Simulation summary

crystal, symmetry, case, theory, remark, result, experiment
MgZr2Si, P4/mmm, -, DFT (PBEsol), -, lowest optical phonon at the zone centre (negative if imaginary) 176.5 cm⁻¹, -
Ba2HfPtO6, Fm-3m, -, DFT (PBEsol), -, long-wavelength refractive index (mean over directions) 2.421; birefringence (extraordinary less ordinary index) 0.000, -
CdAl2Se3Te, P1, -, r2SCAN+D3(BJ)-ATM, doubtful: it includes the strain energy of another functional's geometry, formation energy -0.85 eV per atom, -
CsBi₂F₇, No. 65, uniaxial [001] strain of +0.75%, HSE06 hybrid DFT, -, volume 20.0 Å³ per atom, -
Ti2WNi, Fm-3m, "+1.5% uniaxial strain along [001], other dimensions held", HSEsol+SOC, -, "density of states within about 0.2 eV of the Fermi level 0.305 states/eV per atom; mean Fermi velocity 3.500 10⁵ m/s; energy relative to the unstrained cell 3.183 meV/atom; uniaxial stress, positive in tension 4.824 GPa", -
vacancy-ordered double perovskite rubidium hexachlorostannate, -, uniaxial [001] strain of -1%, r2SCAN+D3(BJ), -, volume 28.2 Å³ per atom, unstrained Rb2SnCl6 (Fm-3m): volume = 28.94 Å³/atom (diffraction)
Ga₂GeS, No. 122, -, r2SCAN meta-GGA, -, lowest optical phonon at the zone centre (negative if imaginary) 78.77 cm⁻¹; lattice thermal conductivity along the c axis at 300 K 9.724 W/(m K), -
YAgSe₂, No. 10, -, MACE-MPA-0 (machine-learned potential), -, lowest optical phonon at the zone centre (negative if imaginary) 36.94 cm⁻¹, -
ZrTaSi, No. 129, -, PET-OMAD-S (machine-learned potential), -, formation energy -0.76 eV per atom, -
Fr₆H₂BrCl₃, No. 8, under biaxial strain of -3% in the (100) plane, r2SCAN meta-GGA, -, "energy relative to the unstrained cell 3.442 meV/atom; mean in-plane stress, positive in tension -0.428 GPa", -
YPt₃P, No. 99, "-3% equibiaxial strain in (001), other strain components zero", LDA (VWN), -, density of states within about 0.2 eV of the Fermi level 0.391 states/eV per atom, -
InAl4P5, R3m, +0.5% biaxial strain in the (0001) plane, DFT (PBEsol), -, "energy relative to the unstrained cell 0.561 meV/atom; mean in-plane stress, positive in tension 0.861 GPa", -